Computed values

| Crystal | Symmetry | Case | experiment | Functional | Remark | Result |
|---|---|---|---|---|---|---|
| Al<sub>4</sub>Hf<sub>3</sub>C<sub>6</sub> | #166 | - | - | PBEsol | - | a-axis length 3.301 Å; unit-cell parameter c 48.65 Å; crystal density 7.762 g/cc; mean nearest-neighbour distance 2.109 Å |
| sulphur | #152 | - | S (Fddd): volume = 25.52 Å³/atom (diffraction) | r2SCAN | - | atomic volume 27 Å^3/atom |
| Na<sub>6</sub>NBi | #187 | - | - | PBEsol | - | min. optical phonon freq. at Γ (imag. as negative) -136.6 1/cm |
| ZrPt3Si3Ge | Pm | +1% biaxial strain in the (001) plane | - | LAK | - | calculated VBM–CBM gap 0.0 eV |
| Pb<sub>2</sub>CuO<sub>2</sub>Br | #166 | - | - | PBE+U | - | atomic volume 23 Å^3/atom |
| PtCuAl2 | P2/m | +3% biaxial strain in the (001) plane | - | PW91 | - | mean density of states in a window of roughly ±0.2 eV centred on E<sub>F</sub> 0.349 states/eV per atom; average Fermi velocity 7.059 10⁵ m/s |
| RuCuAl<sub>4</sub> | #123 | - | - | PBEsol | - | atomic volume 16 Å^3/atom |
| WMoPt2 | Pm | +3% uniaxial strain along [001] | - | PBEsol | - | atomic volume 15 Å^3/atom |
| TiSi<sub>2</sub>GeO<sub>8</sub> | #2 | at a pressure of 4 GPa | - | GLLB-SC | - | calculated VBM–CBM gap 3.9 eV |
| TaNbP<sub>2</sub> | #8 | - | - | PET-OMat-S (machine-learned potential) | - | bulk modulus K 197 GPa |
| MnFeCoSn | #216 | - | - | PBEsol | doubtful | crystal density 9.387 g/cc |
| Ru<sub>4</sub>GeSi<sub>3</sub> | #146 | (0001)-plane biaxial strain: +2%, cell clamped out of plane | - | PBEsol | - | mean nearest-neighbour distance 2.412 Å; d<sub>min</sub>(Si–first shell) 2.409 Å; maximum first-shell bond length around silicon 3.003 Å |